Compound; Space group; Case; Method; Remark; Result; experiment
layered hexagonal (held flat) GaN with Sc on 41.7% of the cation sites, with the dopants confined to every second basal plane; -; stress-free, Ga28Sc20N48 cell; r2SCAN+rVV10; -; "a-axis length 3.505 Å; lattice constant c 4.480 Å"; -
(Mg, Zr) co-doped layered hexagonal AlN with 8.33% Mg and 8.33% Zr on the cation sites, layers held flat; -; no applied stress, one SQS realization with cell contents Al₄₀Mg₄Zr₄N₄₈; GGA-PBEsol; not checked against measurements; "a-axis length 3.360 Å; lattice constant c 4.234 Å"; -
Ruddlesden-Popper Sr5Ti4O13; -; (001) film clamped to the lattice of SrVO3, space group Ccce, the ideal Ruddlesden-Popper cell's axes a ≤ b; LDA; not checked against measurements; "unit-cell dimension a 3.776 Å; length of lattice vector b 3.776 Å; lattice parameter c 36.064 Å; V per formula unit 257.13 Å^3; average M–X–M angle between connected octahedra 169.9 degrees"; -
wz-GaN with a cation-site Y concentration of 8.33%; -; (0001) thin film under +1% biaxial strain, one quasirandom Ga₄₄Y₄N₄₈ supercell; r²SCAN; not checked against measurements; "a-axis length 3.271 Å; lattice constant c 5.188 Å"; -
perovskite-type SrTiO₃/SrZrO₃ superlattice with (111) interfaces; -; (m, n) = (1, 3) cation planes, stress σ = 0, SG P21/c, pc axes a ≤ b ≤ c; GGA-PBEsol; not checked against measurements; "unit-cell dimension a 4.033 Å; length of lattice vector b 4.046 Å; lattice parameter c 4.046 Å; V per formula unit 66.03 Å^3; average M–X–M angle between connected octahedra 158.1 degrees; maximum absolute deviation of the lattice angles α, β, γ from 90° 0.2 degrees"; -
(Zn, Si) co-doped layered hexagonal GaN with 12.5% Zn and 12.5% Si on the cation sites, layers held flat; -; no applied stress, one SQS realization with cell contents Ga₃₆Zn₆Si₆N₄₈; GGA-PBEsol; not checked against measurements; "a-axis length 3.292 Å; lattice constant c 4.650 Å"; -
Ti6Si2B; P-62m; -; r²SCAN; -; "unit cell dimension a 6.771 Å; lattice parameter c 3.305 Å"; a = 6.803, c = 3.337 Å (polycrystal, 295 K, X-ray diffraction)
Sc-substituted AlN in the layered hexagonal phase, kept flat, with Sc at 8.33% cation-site occupancy; -; Al₄₄Sc₄N₄₈ SQS supercell, one configuration, coherent with wurtzite (0001) at +2% biaxial strain; LDA; not checked against measurements; "a-axis length 3.188 Å; lattice constant c 4.274 Å"; -
rs-Ga₀.₇₅Sc₀.₂₅N with 2.08 cation% B; -; no applied stress, one SQS realization with cell contents Ga₃₅Sc₁₂BN₄₈; GGA-PBEsol; not checked against measurements; a-axis length 4.295 Å; -
Hf₀.₅Zr₀.₅O₂ in space group Pca2₁ (No. 29); -; (111) thin film under -1% biaxial strain, one quasirandom Hf₁₆Zr₁₆O₆₄ supercell; r²SCAN; not checked against measurements; "a-axis length 5.240 Å; unit-cell dimension along the b axis 5.034 Å; lattice constant c 5.062 Å"; -
polar orthorhombic (Pca21) ZrO2 with Ba on 3.12% of the cation sites and compensating vacancies on 1.56% of the O sites; -; (001) film at 0% biaxial strain, one quasi-random Zr31BaO63 cell; r²SCAN; not checked against measurements; "a-axis length 5.308 Å; unit-cell dimension along the b axis 5.074 Å; lattice constant c 5.125 Å"; -
polar orthorhombic Hf₀.₅Zr₀.₅O₂ (space group 29) with cation-site Sc at 12.5% and compensating O vacancies on 3.12% of the O sublattice; -; (111) thin film under +2% biaxial strain, one quasirandom Hf₁₄Zr₁₄Sc₄O₆₂ supercell; r2SCAN+rVV10; "not checked against measurements; the polar phase is strongly distorted"; "a-axis length 5.255 Å; unit-cell dimension along the b axis 5.087 Å; lattice constant c 5.113 Å"; -
layered hexagonal (held flat) AlN with Gd on 8.33% of the cation sites; -; clamped to the wurtzite phase's (0001) plane at +1% biaxial strain, one quasi-random Al44Gd4N48 cell; r2SCAN+rVV10; not checked against measurements; "a-axis length 3.200 Å; lattice constant c 4.498 Å"; -
wurtzite-structure AlN containing 25 at.% magnesium and 12.5 at.% tantalum relative to total cations; -; (0001) thin film under -3% biaxial strain, one quasirandom Al₃₀Mg₁₂Ta₆N₄₈ supercell; LDA; not checked against measurements; "a-axis length 3.105 Å; lattice constant c 5.145 Å"; -
(Ca, Ti) co-doped layered hexagonal GaN with 8.33% Ca and 8.33% Ti on the cation sites, layers held flat; -; no applied stress, one SQS realization with cell contents Ga₄₀Ca₄Ti₄N₄₈; r²SCAN; not checked against measurements; "a-axis length 3.382 Å; lattice constant c 4.651 Å"; -
anatase-phase TiO₂ in which silicon replaces 1 of the titanium atoms in 8 formula units; -; +2% biaxially strained (001) film, P4̄2m structure, axes as in the parent anatase cell, taking a ≤ b; LDA; not checked against measurements; "unit-cell dimension a 3.775 Å; length of lattice vector b 3.775 Å; lattice parameter c 9.162 Å; V per formula unit 32.64 Å^3"; -
wurtzite GaN with Gd on 16.7% of the cation sites; -; (0001) film at +1% biaxial strain, one quasi-random Ga40Gd8N48 cell; r2SCAN+rVV10; not checked against measurements; "a-axis length 3.323 Å; lattice constant c 5.226 Å"; -
layered hexagonal GaN, held flat, with Zr substituted on 6.25% of cation sites and 2.08% of cation sites left vacant for charge compensation; -; no applied stress, one SQS realization with cell contents Ga₄₄Zr₃N₄₈; LDA; not checked against measurements; "a-axis length 3.301 Å; lattice constant c 4.700 Å"; -
Ruddlesden-Popper-type Sr₂TiO₄; -; (001) film clamped to the lattice of SrMoO3, space group Fmm2, the ideal Ruddlesden-Popper cell's axes a ≤ b; r2SCAN+rVV10; not checked against measurements; "unit-cell dimension a 3.961 Å; length of lattice vector b 3.961 Å; lattice parameter c 12.380 Å; V per formula unit 97.12 Å^3; average M–X–M angle between connected octahedra 178.8 degrees"; -
wz-GaN with a cation-site Sc concentration of 25%; -; (0001) thin film under -1% biaxial strain, one quasirandom Ga₃₆Sc₁₂N₄₈ supercell; r2SCAN+rVV10; not checked against measurements; "a-axis length 3.234 Å; lattice constant c 5.238 Å"; -
zinc blende GaN co-doped with 16.7% Sr and 16.7% Zr on the cation sites; -; no applied stress, one SQS realization with cell contents Ga₃₂Sr₈Zr₈N₄₈; LDA; not checked against measurements; a-axis length 4.691 Å; -
(001) TiO₂/SiO₂ SL (anatase); -; 3 and 1 cation planes in turn, stress-free, space group C2, the ideal anatase cell's axes a ≤ b; GGA-PBEsol; not checked against measurements; "unit-cell dimension a 3.625 Å; length of lattice vector b 3.625 Å; lattice parameter c 9.673 Å; V per formula unit 31.70 Å^3; maximum absolute deviation of the lattice angles α, β, γ from 90° 2.7 degrees"; -
Au₂YSi₂; I4/mmm, tetragonal; -; RPBE; -; "unit cell dimension a 4.3091 Å; lattice parameter c 10.2874 Å"; a = 4.23, c = 10.18 Å (ThCr2Si2 type, X-ray powder diffraction)
rs-AlN doped with 8.33 cation% Mg and 8.33 anion% O; -; no applied stress, one SQS realization with cell contents Al₄₄Mg₄N₄₄O₄; r2SCAN+rVV10; not checked against measurements; a-axis length 4.052 Å; -